PBEsol predicts that Pd3PtS4 (Fmmm) has a shear modulus (Hill average) of 23.18 GPa, a Young's modulus (Hill average) of 65.41 GPa, a highest zone-centre vibration of the computed cell of 431.6 cm⁻¹, an energy of mixing from PtS and PdS in the P42/mmc structure of -0.825 meV/atom, a Poisson's ratio (Hill average) of 0.411 and a longitudinal speed of sound in a polycrystal of 4.593 km/s.
r²SCAN gives the (0001) surface of hcp Ni (P63/mmc) (12.1 Å film) (remark: doubtful: the cells may be in different spin or electronic states, so their differences needn't come from the stated change) a density of states within about 0.2 eV of the Fermi level of 1.181 states/eV per atom, a spin polarisation near the Fermi level of -75.63 % and a largest spin moment on one atom of 0.749 μB.
PBE+D4 predicts that tetragonal Ca4P2O(1 0 0) surface (#139) (t_film = 11.1 Å) (remark: doubtful: it includes the strain energy of another functional's geometry) has a surface energy of 0.97 J/m².
r²SCAN gives rhombohedral ordered ZnSe0.5Te0.5 (#160) a volume of 25.6 Å³ per atom.
HSE06 gives a sheet of 1T-HfS2 (P-3m1) (4 layers) a calculated band gap of 1.88 eV. In experiments on bulk HfS2 (1T layered, P-3m1), the band gap is 2.0 eV.
MACE-MPA-0 (machine-learned potential) gives zinc-blende GaN (F-43m) a volume of 11.7 Å³ per atom. When GaN (P63mc) is measured, the volume is 11.52 Å³/atom (diffraction).
LDA predicts that a free-standing 2D crystal of 6H-CdI2 (#164) (N = 4 layers) has an electron affinity of 4.28 eV.
PBE gives a Mg-on-Ag substitution (Mg_Ag) in hexagonal ScAgO2 (#194) (Mg doping level: 12.5%) a lattice constant a of 3.233 Å, a lattice constant c of 12.46 Å, a mean distance from the doped site to its 2 nearest neighbours of 1.987 Å and a change in volume per atom of -0.168 %.
PBE gives a Sb-on-W substitution (Sb_W) in hexagonal ordered W0.5Mo0.5SSe (#187) (site fraction 1/4) (remark: doubtful) a net spin moment of the cell of 0.000 μB and a largest spin moment on one atom of 0.000 μB.
PBE0@PBE predicts that a neutral C vacancy (V_C) (site 3 of 3) in moissanite-6H (SiC) (supercell of 48 atoms) (remark: doubtful: the step to a band edge, which was taken from another method's bands, may not hold here) has a calculated gap between filled and empty levels of 0.816 eV.
PBEsol gives rhombohedral VGe2Sb (#160) a volume of 19.1 Å³ per atom.
HSE06@PBE gives rhombohedral NaBiSSe(11-20) surface (#160) (t_film = 8.2 Å) a calculated band gap of 2.30 eV.
r2SCAN+D3(BJ) gives a neutral Ta vacancy in HfTaSe4 (P-3m1) (24-atom cell) a density of states within about 0.4 eV of the Fermi level of 0.296 states/eV per atom.
PBEsol gives YFe2Si2 (I4/mmm) (remark: doubtful) a density of states within about 0.4 eV of the Fermi level of 0.835 states/eV per atom.
PBEsol gives rhombohedral Cd2AsI (#160) a bulk modulus of 26 GPa.
r²SCAN gives monoclinic Ga2O3(0 0 1) surface (t_film = 16.9 Å) an electron affinity of 5.31 eV. In experiments on Ga2O3 (C2/m), the electron affinity is 4 eV (approximate).
PBE gives Ta substituting for W (site 2 of 3) in W5Mo (Cmmm) (10% Ta) a density of states within about 0.4 eV of the Fermi level of 0.461 states/eV per atom.
PBEsol gives orthorhombic ordered InP0.8As0.2(1 0 0) surface (#44) (t_film = 4.2 Å) an ionization potential of 5.28 eV.
PBE gives an O-on-B substitution (O_B) in monoclinic YB2C2 (#12) (site fraction 1/12) a lattice constant a of 7.562 Å, a lattice constant b of 7.677 Å, a lattice constant c of 3.635 Å, a mean distance from the doped site to its 3 nearest neighbours of 1.920 Å and a change in volume per atom of 3.076 %.
RPBE predicts that a (10-10) film of Ti (about 10 Å thick, with Al for the outermost Ti) has a work function of 4.35 eV.
revPBE+D3(BJ) predicts that the (010) surface of PbSn3O8 (Cmmm) (10.4 Å film) (remark: doubtful: it includes the strain energy of another functional's geometry) has a surface energy of 1.28 J/m².
PBE predicts that monoclinic ordered W0.5Mo0.5Te2 (#12) has a calculated smallest direct gap of 0.954 eV.
PET-OMat-S (machine-learned potential) gives orthorhombic Ni2PtPd3Si3 (#38) a shear modulus (Hill average) of 44.70 GPa, a Young's modulus (Hill average) of 123.5 GPa, a highest zone-centre vibration of the computed cell of 393.8 cm⁻¹, an energy of mixing from PtPdSi and NiPdSi in the Amm2 structure of 20.81 meV/atom, a Poisson's ratio (Hill average) of 0.381 and a longitudinal speed of sound in a polycrystal of 4.901 km/s.
PBEsol predicts that rhombohedral ordered Hg0.5Zn0.5S(11-20) surface (#160) (t_film = 5.9 Å) has a surface energy of 0.35 J/m².